## 1T-NbSe2 (P-3m1), Pb substituting for Nb, 25% Pb
r²SCAN+rVV10 results
lattice constant a: 3.750 Å
lattice constant c: 6.036 Å
mean distance from the doped site to its 6 nearest neighbours: 2.828 Å
change in volume per atom: 10.89 %

## Ti-Ta-Al compound TiTaAl₄ (Cmcm, orthorhombic)
DFT (r2SCAN) results
lattice constant a: 3.904 Å
lattice constant b: 12.16 Å
lattice constant c: 7.982 Å

## TiSn3S4Te4 (C2), Bi substituting for Sn (next to 2 S and 4 Te), 1 in 6
DFT (r2SCAN) results
lattice constant a: 12.87 Å
lattice constant b: 7.840 Å
lattice constant c: 7.882 Å
mean distance from the doped site to its 6 nearest neighbours: 3.004 Å
change in volume per atom: 2.449 %

## yttrium silver sulfide (YAgS₂) (P3m1, trigonal)
hybrid DFT (HSE06) results
lattice constant a: 4.032 Å
lattice constant c: 6.676 Å
density: 4.609 g/cm³
mean distance to the nearest neighbour: 2.578 Å
mean distance from Y to its 6 nearest neighbours: 2.747 Å

## La-Pd-Cu-Sn compound LaPdCuSn₂ (Cmme, orthorhombic), Pt on the Pd site (Pt_{Pd}), on 1 of 6 sublattice sites
DFT (r2SCAN) results
lattice constant a: 6.382 Å
lattice constant b: 6.403 Å
lattice constant c: 10.85 Å
mean distance from the doped site to its 5 nearest neighbours: 2.686 Å
change in volume per atom: 0.013 %

## vanadium arsenide (V₃As₂) (P4/m, tetragonal), Ga on the As site (Ga_{As}) (8-fold site), on 1 of 16 sublattice sites
DFT (r2SCAN) results
remark: doubtful
lattice constant a: 9.551 Å
lattice constant c: 3.293 Å
mean distance from the doped site to its 8 nearest neighbours: 2.648 Å
change in volume per atom: -0.365 %

## Mn-Fe-Co compound MnFe₅Co₆ (C2/m, monoclinic), Cu on the Co site (Cu_{Co}) (next to 6 Fe and 2 Mn), on 1 of 12 sublattice sites
DFT (PBEsol) results
lattice constant a: 6.877 Å
lattice constant b: 11.93 Å
lattice constant c: 3.974 Å
mean distance from the doped site to its 8 nearest neighbours: 2.448 Å
change in volume per atom: 0.323 %

## palladium tin selenide (PdSnSe₃), P on the Se site (P_{Se}) (next to 3 Pd) in a sheet, on 1 of 12 sublattice sites
DFT (r2SCAN) results
lattice constant a: 3.815 Å
lattice constant b: 6.586 Å
height between the outermost atoms: 6.333 Å
mean distance from the doped site to its 3 nearest neighbours: 2.499 Å
change in area per atom: -0.672 %

## fluorite calcium difluoride
hybrid DFT (HSE06) results
lattice constant a: 5.468 Å
experimental value: a = 5.45 Å

## Ga₈TeSe₃S₄ (P1, triclinic), Br on the Se site (Br_{Se}) (site 2 of 3), on 1 of 6 sublattice sites
r²SCAN+D3(BJ) results
lattice constant a: 3.719 Å
lattice constant b: 6.419 Å
lattice constant c: 16.46 Å
mean distance from the doped site to its 3 nearest neighbours: 2.718 Å
change in volume per atom: 0.215 %

## barium lanthanum ruthenium oxide (Ba₂LaRuO₆) (P1̄, triclinic), S on the O site (S_{O}) (site 1 of 3), on 1 of 24 sublattice sites
DFT (r2SCAN) results
remark: not the ground state
lattice constant a: 6.179 Å
lattice constant b: 6.129 Å
lattice constant c: 6.052 Å
mean distance from the doped site to its nearest neighbour: 2.310 Å
change in volume per atom: 2.132 %

## BiTaO₄ (bismuth orthotantalate) (Pnc2, orthorhombic)
DFT (r2SCAN) results
lattice constant a: 5.435 Å
lattice constant b: 5.299 Å
lattice constant c: 5.717 Å

## rock salt lead monoselenide (Fm3̄m, cubic), Be on the Pb site (Be_{Pb}), on 1 of 16 sublattice sites
DFT (PBEsol) results
lattice constant a: 6.094 Å
change in volume per atom: -0.438 %

## lanthanum yttrium copper oxide (LaYCu₂O₄) (P3̄m1, trigonal)
DFT (r2SCAN) results
lattice constant a: 3.696 Å
lattice constant c: 11.31 Å

## Na10SrSn12 (I-43m)
DFT (r2SCAN) results
lattice constant a: 11.26 Å
experimental value: a = 11.218 Å (293 K, diffraction)

## Cu₂HgSnSe₂Te₂ (C2, monoclinic)
DFT (r2SCAN) results
lattice constant a: 13.32 Å
lattice constant b: 6.065 Å
lattice constant c: 6.054 Å

## MnAu3 (P63/mmc)
DFT (PBEsol) results
remark: not the ground state
lattice constant a: 5.686 Å
lattice constant c: 4.677 Å
density: 16.38 g/cm³
mean distance to the nearest neighbour: 2.816 Å
shortest distance between two atoms: 2.807 Å

## Hf3TiC4 (C2/m)
DFT (r2SCAN) results
lattice constant a: 5.603 Å
lattice constant b: 3.235 Å
lattice constant c: 21.13 Å

## Sc-Zn-Al compound Sc₃Zn₈Al (R3m, rhombohedral)
DFT (r2SCAN) results
lattice constant a: 5.169 Å
lattice constant c: 25.16 Å

## Mo₂Se₃Te, two-dimensional crystal
hybrid DFT (HSE06) results
lattice constant a: 3.338 Å
lattice constant b: 5.771 Å
height between the outermost atoms: 3.508 Å

## alpha-GeTe (R3m), C substituting for Ge, 1 in 27
DFT (r2SCAN) results
lattice constant a: 4.162 Å
lattice constant c: 11.04 Å
mean distance from the doped site to its 3 nearest neighbours: 2.301 Å
change in volume per atom: -1.120 %

## chromium tantalum carbide (Cr₂Ta₂C₃) (P1̄, triclinic), W on the Ta site (W_{Ta}), on 1 of 10 sublattice sites
DFT (r2SCAN) results
lattice constant a: 3.015 Å
lattice constant b: 5.132 Å
lattice constant c: 5.374 Å
mean distance from the doped site to its 5 nearest neighbours: 2.169 Å
change in volume per atom: -0.466 %

## MgCu₂SiS₄ (Pmn2₁, orthorhombic), Rh on the Cu site (Rh_{Cu}), on 1 of 8 sublattice sites
DFT (r2SCAN) results
lattice constant a: 7.531 Å
lattice constant b: 6.421 Å
lattice constant c: 6.200 Å
mean distance from the doped site to its 4 nearest neighbours: 2.401 Å
change in volume per atom: 0.525 %

## Ti2Co (I4/mmm)
DFT (r2SCAN) results
lattice constant a: 3.003 Å
lattice constant c: 9.608 Å
density: 5.927 g/cm³
mean distance to the nearest neighbour: 2.593 Å
mean distance from Co to its 8 nearest neighbours: 2.593 Å

## ZrTiCSe (P6₃mc, hexagonal)
DFT (r2SCAN) results
lattice constant a: 3.380 Å
lattice constant c: 12.11 Å

## AlBN₂ (R3m, rhombohedral)
hybrid DFT (HSE06) results
lattice constant a: 2.841 Å
lattice constant c: 13.95 Å
density: 3.361 g/cm³
mean distance to the nearest neighbour: 1.638 Å
shortest distance between two atoms: 1.517 Å

## Ga₈PAs₇ (R3, rhombohedral), Te on the As site (Te_{As}) (site 1 of 3), on 1 of 14 sublattice sites
DFT (PBEsol) results
lattice constant a: 9.793 Å
lattice constant c: 12.04 Å
mean distance from the doped site to its 4 nearest neighbours: 2.719 Å
change in volume per atom: 2.088 %

## K2OsBr6 (I4/m), Ru substituting for Os, 1 in 4
DFT (r2SCAN) results
lattice constant a: 7.253 Å
lattice constant c: 10.58 Å
mean distance from the doped site to its 6 nearest neighbours: 2.502 Å
change in volume per atom: 0.033 %

## lanthanum palladium silicide (La₃Pd₅Si) (C2/m, monoclinic), Pt on the Pd site (Pt_{Pd}) (12-fold site), on 1 of 20 sublattice sites
DFT (r2SCAN) results
lattice constant a: 10.68 Å
lattice constant b: 13.21 Å
lattice constant c: 7.472 Å
mean distance from the doped site to its 2 nearest neighbours: 2.450 Å
change in volume per atom: -0.089 %

## Ba-Ag-Sn-Bi compound Ba₂Ag₄Sn₃Bi (P4̄m2, tetragonal)
DFT (r2SCAN) results
lattice constant a: 4.870 Å
lattice constant c: 11.61 Å

## wurtzite aluminium nitride, Ir on the Al site (Ir_{Al}), on 1 of 24 sublattice sites
DFT (r2SCAN) results
lattice constant a: 3.130 Å
lattice constant c: 4.956 Å
mean distance from the doped site to its 4 nearest neighbours: 2.083 Å
change in volume per atom: 1.052 %

## Zr-Pd-Zn-Al compound Zr₂Pd₄ZnAl (P3̄m1, trigonal)
DFT (r2SCAN) results
lattice constant a: 4.282 Å
lattice constant c: 8.570 Å